First-principles data

According to PBE, ZrTa2MoSi8 (space group C222) has a computed electronic band gap of 0.00 eV. At the r²SCAN level, Zr₂LaKO₆ (space group Pmm2) (at a pressure of 6 GPa) shows a computed electronic band gap of 3.78 eV. According to r²SCAN, AuK₂F₄ (space group C2/m) (initial space group C2/m) has a computed electronic band gap of 0.00 eV. At the LDA level, B2 PdMn (space group Pm-3m) shows a computed electronic band gap of 0.00 eV. As measured, PdMn (P4/mmm) has a band gap of 0 eV (metallic, no gap). At the HSE06@PBE level, orthorhombic ZnGeN₂ (space group Pna2₁) (+2.4% equibiaxial strain in (010)) shows a computed electronic band gap of 2.65 eV. As measured, unstrained ZnGeN2 (Pna21) has a band gap of 3.2 eV. According to HSE06, TiSi2O6 (space group C222) (on the lattice of GeSi2O6) has a computed electronic band gap of 6.40 eV. According to PBEsol, zinc-blende Si₀.₅Ge₀.₅ has a computed electronic band gap of 0.47 eV. In the lab, Si0.5Ge0.5 (alloy, amorphous) shows an optical gap of 1.43 eV (film, hydrogenated a-Si,Ge:H, about 50 at.% Ge, magnetron sputtered, Tauc plot). According to r²SCAN, AlY₂ScO₆ (space group R3) has a computed electronic band gap of 5.14 eV. According to PBE0@PBE, CsKPdBr4 (space group Pmmm) has a computed electronic band gap of 3.43 eV. At the r²SCAN level, CrRuCN (space group P6₃mc) shows a computed electronic band gap of 0.00 eV. At the PBE level, Ag6AlAs (space group Pmm2) shows a computed electronic band gap of 0.00 eV. At the PBE level, In₄Cu (space group I4/mmm) (-3% strain applied along the [100] axis) shows a computed electronic band gap of 0.00 eV. According to PBEsol, hexagonal WO3 (space group P6/mmm) (remark: doubtful) has a computed electronic band gap of 0.57 eV. As measured, WO3 (P6/mmm) has a band gap of 2.81 eV (nanostructure, UV-vis diffuse reflectance). At the HSE06@PBE level, SrZnAsI (space group Pmm2) shows a computed electronic band gap of 1.58 eV. According to r²SCAN, Y₂SrSi₂ (space group P4mm) (uniaxially strained by +2% along [001], zero transverse strain) has a computed electronic band gap of 0.31 eV. According to LDA, TiIn₂NiO₆ (space group P-6m2) has a computed electronic band gap of 0.00 eV. At the PW91 level, zinc-blende CdS (space group F-43m) shows a computed electronic band gap of 1.01 eV. As measured, it has a band gap of 2.41 eV (cubic). According to PBE0, 4H-Ge (-4.5% equibiaxial strain in (0001)) has a computed electronic band gap of 1.09 eV. According to MS2, Sn₂TiSiO₈ (space group P-1) has a computed electronic band gap of 2.42 eV. At the RPBE+D3 level, CuAl (space group R-3m) (+1.5% strain applied along the [0001] axis) shows a computed electronic band gap of 0.00 eV. In experiments on unstrained CuAl (body-centered orthorhombic), the band gap is 0 eV (metallic, no gap). At the HSE06 level, NbP (space group P-6m2) shows a computed electronic band gap of 0.00 eV. When NbP (non-centrosymmetric tetragonal, I41md) is measured, the band gap is 0 eV (metallic, no gap). According to HSE06+D3(BJ), La2TaSbO8 (space group Cm) (-1% biaxial strain in the (010) plane) has a computed electronic band gap of 4.94 eV. At the GW (G₀W₀@LDA) level, LiNa₂ClBr₂ (space group P3m1) (-1% equibiaxial strain in (0001)) shows a computed electronic band gap of 6.58 eV. At the PBEsol+D3(BJ) level, chalcopyrite ZnSiAs2 (space group I-42d) shows a computed electronic band gap of 1.03 eV. Experiment gives it a band gap of 1.7 eV (chalcopyrite, 298 K). At the PBE0@PBE level, InGaAl2O6 (space group R3) (R3 order with 25% unlike pairs) shows a computed electronic band gap of 5.71 eV. According to PBE0, LaI₃ (space group P6₃/m) has a computed electronic band gap of 3.83 eV. As measured, LaI3 (Cmcm) has a band gap of 3.3 eV. According to r²SCAN, OsCa₂O₄ (space group Cmce) has a computed electronic band gap of 0.00 eV. According to PBE0@PBE, ReSr₃H₇ (space group P6₃/mmc) has a computed electronic band gap of 2.55 eV. According to HSE06@PBE, ordered Cd₀.₇₅Zn₀.₂₅Te (space group P-43m) has a computed electronic band gap of 1.58 eV. At the HSE06 level, orthorhombic SiS₂ shows a computed electronic band gap of 3.76 eV. At the B3LYP level, SnPbSeTe (space group Pmn21) (remark: doubtful: the k-points may have missed a band edge, or a crossing of bands) shows a computed electronic band gap of 1.56 eV. At the r²SCAN+D3(BJ) level, Ga₆ZnSiN₈ (space group Pm) shows a computed electronic band gap of 2.15 eV.